First-principles data

Cd$_{3}$Te$_{4}$Zn in Pm$\bar{3}$m, cubic / rMS-RPBEl / cell volume per atom: 27 Å³ per atom
Ge$_{2}$MnVZr$_{2}$ in P$\bar{4}$m2, tetragonal / MACE-MPA-0 (machine-learned potential) / cell volume per atom: 17 Å³ per atom
RuSb in Pnma, +1.6% biaxial strain in the (010) plane / vdW-DF2 / cell volume per atom: 21 Å³ per atom; vs experiment: unstrained RuSb (Pnma): volume = 18.15 Å³/atom (diffraction)
Pb3SnSeTe2S in Pmm2, Pmm2 order with 62% unlike pairs / hybrid DFT (HSE06) / cell volume per atom: 32 Å³ per atom
PbPt$_{7}$ in Fm$\bar{3}$m, cubic / PET-OMAD-S (machine-learned potential) / cell volume per atom: 16 Å³ per atom
Fe3Au5CoNi in Pm / EAM (force field) / cell volume per atom: 14 Å³ per atom
BiO$_{6}$PbSbSr in F$\bar{4}$3m, cubic / PET-MAD-S 1.6 (machine-learned potential) / cell volume per atom: 15 Å³ per atom
Ti$_{2}$W$_{5}$ in Fmmm, orthorhombic / PET-OMat-S (machine-learned potential) / cell volume per atom: 16 Å³ per atom